compound  space group  system  experiment  method  remark  formation enthalpy [eV per atom]
Ni₃Fe₂Mn  C2/m, no. 12  -  -  DFT-PBEsol  -  0.0
YSc6InN8  C2/m  -  -  DFT-PBE  -  -1.6
HPTe₃  R-3, no. 148  -  -  vdW-DF-cx  -  0.3
Fe2CoPt  P2/m  -  -  DFT-PBE  -  0.0
Cd₂AsI  P3m1, no. 156  -  -  SevenNet-0 (machine-learned potential)  -  -0.3
ordered Hf₀.₂₅Zr₀.₂₅Ti₀.₅O₂  C2/m, no. 12  -  -  MACE-MPA-0 (machine-learned potential)  -  -3.4
ordered Ga₀.₂₅Al₀.₇₅N  Pmc2₁, no. 26  Pmc21 ordering, 33% unlike pairs  -  MACE-MPA-0 (machine-learned potential)  -  -1.2
ordered InP₀.₅Sb₀.₅  P3m1, no. 156  -  -  RPBE  -  -0.1
Li7TaAs4  C2/c  -  -  DFT-PBE  doubtful: it includes the strain energy of another functional's geometry  -0.7
ordered HfGe₀.₅Si₀.₅O₄  I-4, no. 82  -  -  AM05  doubtful: it includes the strain energy of another functional's geometry  -3.0
cubic perovskite NiNdO₃  -  -  -  SCAN  not the ground state; doubtful: it includes the strain energy of another functional's geometry  -2.3
ZnPb₃O₄  Cm, no. 8  -  -  DFT-PBE  doubtful: it includes the strain energy of another functional's geometry  -1.0
InGaSSe  P-6m2  -  -  DFT (LDA)  doubtful: it includes the strain energy of another functional's geometry  -0.5
ZrSSe  P3m1  -  -  PET-OMat-S+D3(BJ) (machine-learned potential)  -  -1.5
stishovite (silicon(IV) oxide)  -  -  formation enthalpy = -874.4 kJ/mol (stishovite, 298 K)  DFT-PBE  doubtful: it includes the strain energy of another functional's geometry  -2.6
TiTa₃B₄  Pm-3m, no. 221  -  -  DFT-PBE  -  -0.6
Na₆CTe  P-6m2, no. 187  -  -  DFT (LDA)  -  0.2
Si₂N₂O (disilicon dinitride oxide)  Cmc2₁, no. 36  -  formation enthalpy = -888 kJ/mol (powder, 298.15 K, Knudsen-cell mass spectrometry)  DFT-PBEsol  -  -1.7
TaMoTe₄  P-6m2, no. 187  -  -  TPSS  doubtful: it includes the strain energy of another functional's geometry  -0.3
SnAg₂BaSe₄  I222, no. 23  -  -  PW91  doubtful: it includes the strain energy of another functional's geometry  -0.7
Zr₂NS  P4/mmm, no. 123  -  -  DFT-PBE  -  -1.3
B₂NP  R3m, no. 160  -  -  DFT-PBE  -  -0.3
W₄N₃  I4/mmm, no. 139  -  -  MACE-MPA-0 (machine-learned potential)  -  -0.1
In₄O₄TeSe  Cmmm, no. 65  -  -  SevenNet-l3i5 (machine-learned potential)  -  -1.0